First-principles data

[LDA] orthorhombic Si2N2O (disilicon dinitride oxide) [Cmc21], Pd substitutional on Si, substitution level 1/24: theoretical widest DOS gap near the Fermi level EF = 3.096 eV, theoretical highest occupied to lowest unoccupied eigenvalue gap = 0.262 eV
[rVV10] ScBr2I [C2/m]: lowest zone-center optical phonon frequency (negative if imaginary) = 41.78 cm-1
[GAM] trigonal Ga3 In3 Se5 Te1 [P3m1], neutral antisite In on the Ga sublattice (site 2 of 3), relative to the pure elements, supercell of 48 atoms (remark: doubtful: it includes the strain energy of another functional's geometry): formation energy = 0.49 eV
[GGA-PBEsol] (10-10) hexagonal Ca1 Pt1 Sn1 surface [P-62m], t_film = 6.4 Å: N(E) within ~0.2 eV of EF = 0.489 states/eV per atom
[MS-PBEl] rhombohedral Hf3 N2 [R-3c] (remark: doubtful: it includes the strain energy of another functional's geometry): formation energy from the elements = -1.38 eV per atom
[rev-vdW-DF2] (110) tetragonal Al1 Mo1 Ti2 surface [P4/mmm], t_film = 6.8 Å: N(E) within ~0.2 eV of EF = 1.161 states/eV per atom
[GGA-PBEsol] cubic Co1 Ga1 Ru1 Zr1 [F-43m], Mn substitutional on Co, 25% Mn doping: N(E) within ~0.4 eV of EF = 0.495 states/eV per atom, spin polarisation in the vicinity of the Fermi level = -42.32 %, net spin magnetisation per cell = 1.641 μ_B, maximum spin magnetic moment on a single atom = 1.798 μ_B
[GGA-PBEsol] Ruddlesden-Popper Sr3Fe2O6 [I4/mmm], (101) surface, 11.2 Å film (remark: not the ground state): N(E) within ~0.2 eV of EF = 0.346 states/eV per atom, spin polarisation in the vicinity of the Fermi level = -65.78 %, maximum spin magnetic moment on a single atom = 3.435 μ_B
[LDA] Nb4AlC3 MAX phase: N(E) within ~0.4 eV of EF = 0.313 states/eV per atom
[PET-MAD-S 1.6+D3(BJ) (machine-learned potential)] monoclinic Cs1 Mg1 Te2 Tl1 [C2/m]: formation energy from the elements = -0.98 eV per atom
[BLYP] trigonal B1 Ni2 Sc1 [P3212], Pt substitutional on Ni, substitution level 1/18: theoretical highest occupied to lowest unoccupied eigenvalue gap = 0.000 eV
[r²SCAN] AgZn4 [Immm]: V/N = 14.8 Å3/atom
[BEEF-vdW] (110) cubic Mg1 Ni2 Zr1 surface [Fm-3m], t_film = 4.4 Å: N(E) within ~0.2 eV of EF = 0.950 states/eV per atom
[r²SCAN] (100) monoclinic Ag2 Ga1 Zn8 surface [C2/m], t_film = 20.1 Å: average nearest-neighbor distance ⟨dNN⟩ = 2.652 angstrom, slab thickness between the outermost nuclei = 19.16 angstrom, closest atom–atom distance = 2.586 angstrom
[r²SCAN] Nb3WO6 [P1], neutral O vacancy (site 1 of 2), 30-atom cell, from the pure elements (remark: doubtful: the cells may differ in a second way, such as a distortion that only some of them made, so their differences needn't come from the stated change): formation energy = 4.78 eV
[TM] MnS2, sheet: maximum spin magnetic moment on a single atom = 2.941 μ_B
[HSE06] chalcopyrite cadmium tin arsenide, Sb substitutional on As, substitution level 1/16: theoretical highest occupied to lowest unoccupied eigenvalue gap = 0.175 eV
[LDA] (101) tetragonal Ga1 Rh1 Sr1 surface [P4/nmm], t_film = 11.2 Å: N(E) within ~0.2 eV of EF = 0.798 states/eV per atom
[GGA-PBEsol] trigonal Al2 As1 B2 P3 [P3m1]: formation energy from the elements = -0.14 eV per atom
[r²SCAN] triclinic Al8 As5 In2 Sb5 [P1], Ge substitutional on In (next to 3 As and 1 Sb), substitution level 1/4 (remark: doubtful: the k-mesh, or the interpolation on it, may be too coarse): average distance from the dopant site to its 4 nearest neighbors = 2.546 angstrom
[AM05] monoclinic Co1 Se4 V2 [C2/m]: theoretical band-gap energy = 0.00 eV
[GGA-PBEsol] (10-10) hexagonal Ga2 Ir1 surface [P-62m], t_film = 12.3 Å: N(E) within ~0.2 eV of EF = 0.431 states/eV per atom
[HSE06] monoclinic Cu1 O8 P2 Sr2 [C2/m] (remark: not the ground state): length of lattice vector a = 11.55 angstrom, unit-cell edge length b = 5.088 angstrom, lattice parameter c = 6.621 angstrom, calculated density = 3.817 g cm⁻³, average nearest-neighbor distance ⟨dNN⟩ = 1.710 angstrom, angle β between the conventional lattice vectors a and c = 106.5 ° [expt.: a = 11.515, b = 5.075, c = 6.574 Å (on the paper's own axes)]
[r2SCAN+rVV10] orthorhombic Fe14 Ga1 Mn1 [Cmmm], neutral Fe monovacancy (site 3 of 6), 32-atom host supercell: N(E) within ~0.4 eV of EF = 0.731 states/eV per atom, spin polarisation in the vicinity of the Fermi level = -56.40 %, net spin magnetisation per cell = 77.92 μ_B, maximum spin magnetic moment on a single atom = 3.492 μ_B
[r²SCAN] (110) cubic Ru2 W1 Zn1 surface [Fm-3m], t_film = 6.4 Å (remark: doubtful): N(E) within ~0.2 eV of EF = 0.847 states/eV per atom
[PBEsol+DMFT] antiperovskite Cr3NAs: max. long-lived d moment (PM state) = 0.786 μ_B, instantaneous d-shell moment (maximum over sites) = 2.214 μ_B, quasiparticle mass renormalisation = 1.901
[r²SCAN] monoclinic B2 Ba2 Ca1 S6 [C2/m], P substitutional on S (site 1 of 2), substitution level 1/18: length of lattice vector a = 11.55 angstrom, unit-cell edge length b = 6.594 angstrom, lattice parameter c = 8.025 angstrom, mean dopant–nearest-neighbour distance = 1.837 angstrom, change in average atomic volume = 0.795 %
[GGA-PBEsol] Ag2In2Sn [P4/mbm], (101) surface, 6.1 Å film: E_vac − EF = 4.14 eV
[r²SCAN] monoclinic Al1 Cd1 Cu1 Te3 [Cm]: theoretical band-gap energy = 0.95 eV
[GGA-PBEsol] tetragonal Al1 Cu1 V1 [P4/nmm]: formation energy from the elements = -0.20 eV per atom
[r²SCAN] YRuP [P-62m], neutral P vacancy (next to 3 Ru and 6 Y), 27-atom cell, from the pure elements: formation energy = 4.52 eV
[HSE06] chalcopyrite ZnGeAs2 [I-42d], Ti substituting for Zn, 1 in 8 (remark: doubtful: it includes the strain energy of another functional's geometry): substitutional energy = 0.27 eV